Calculated properties

Task: estimate the r2SCAN meta-GGA result for Pt$_{3}$Yb (Pm$\bar{3}$m) (remark: doubtful).
Answer: a 4.071 angstrom, nearest-neighbor distance averaged over all atoms 2.878 angstrom and average distance from Pt to its 12 nearest neighbors 2.878 angstrom
When Pt3Yb (Pm-3m) is measured, a = 4.032 Å (diffraction).

Q: What does MACE-MPA-0 (machine-learned potential) give for Cd incorporated on the Ga sublattice (Cd$_{Ga}$) in Ga$_{2}$ZnMgSr (I$\bar{4}$m2) (1 in 10)?
A: The ΔE$_{sub}$ is 0.44 eV.

Q: What does optPBE-vdW give for a neutral vacant Ru site (Va$_{Ru}$) in Ru$_{4}$YLa (F$\bar{4}$3m) (24-atom cell)?
A: The DOS near E$_{F}$ (about ±0.4 eV) is 1.263 states/eV per atom.

Task: estimate the HSE06 hybrid DFT result for the (11-20) surface of Al4N2PAs (P3m1) (3.5 Å film).
Answer: ionization energy 6.20 eV

Task: estimate the HSE03 result for the (11-20) surface of Ga3Al2N2As3 (R3m) (3.7 Å film).
Answer: electron affinity χ 3.15 eV

Task: estimate the HSE06 hybrid DFT result for La at a substitutional site (La$_{W}$) in W (1 in 32).
Answer: DOS near E$_{F}$ (about ±0.4 eV) 0.348 states/eV per atom

Task: estimate the HISS+SOC result for the (001) face of Nb$_{2}$Ta (I4/mmm) (14.8 Å film).
Answer: work function 3.63 eV

Q: What does HISS give for a neutral vacancy (Va$_{Ni}$) (site 1 of 2) in Ni (R$\bar{3}$m) (27-atom cell) (remark: doubtful: the run may have ended in a false, metastable or unconverged electronic or spin state)?
A: The DOS near E$_{F}$ (about ±0.4 eV) is 0.229 states/eV per atom, the electron spin polarization in an energy window around E$_{F}$ is -11.36 %, the net spin magnetization integrated over the cell is 23.48 μB and the maximum spin magnetic moment on a single atom is 0.992 μB.

Task: estimate the HISS result for the (10$\bar{1}$1) face of Bi$_{4}$Rh$_{2}$Mg (R$\bar{3}$m) (3.9 Å film).
Answer: computed energy gap 0.00 eV

Q: What does HSE06 hybrid DFT give for Bi$_{2}$AuSr (P4/nmm)?
A: The computed energy gap is 0.00 eV.

Task: estimate the vdW-DF-C09 result for Bi incorporated on the Ta sublattice (Bi$_{Ta}$) in orthorhombic TaLaO$_{4}$ (1 in 4) (remark: doubtful: it includes the strain energy of another functional's geometry).
Answer: ΔE$_{sub}$ 9.02 eV

Task: estimate the PBEsol+D3 result for ordered Ba$_{0.5}$Sr$_{0.5}$O$_{2}$ (Cmmm) (remark: doubtful: it includes the strain energy of another functional's geometry).
Answer: mixing energy relative to BaO$_{2}$ and SrO$_{2}$ in the I4/mmm structure 31.02 meV/atom

Task: estimate the HSE06 hybrid DFT result for Ir$_{3}$Fe$_{13}$ (P4/mmm).
Answer: net magnetization 2.59 μB per atom

Q: What does PET-OMat-S+D3(BJ) (machine-learned potential) give for MoSSe (Pmma)?
A: The atomic volume is 18.6 A^3/atom.

Task: estimate the r2SCAN meta-GGA result for a neutral vacant Au site (Va$_{Au}$) in AuCo$_{2}$Se$_{4}$ (I4$_{1}$/amd) (28-atom cell).
Answer: DOS near E$_{F}$ (about ±0.4 eV) 0.475 states/eV per atom

Task: estimate the DFT-LDA result for an ultrathin sheet of antimonselite (Sb$_{2}$Se$_{3}$) (1 layer).
Answer: ionization energy 5.50 eV
In the lab, Sb2Se3 (orthorhombic, Pbnm setting, Pnma) shows an ionisation energy of 5.13 eV ((100) face, XPS valence band edge and secondary electron cut-off).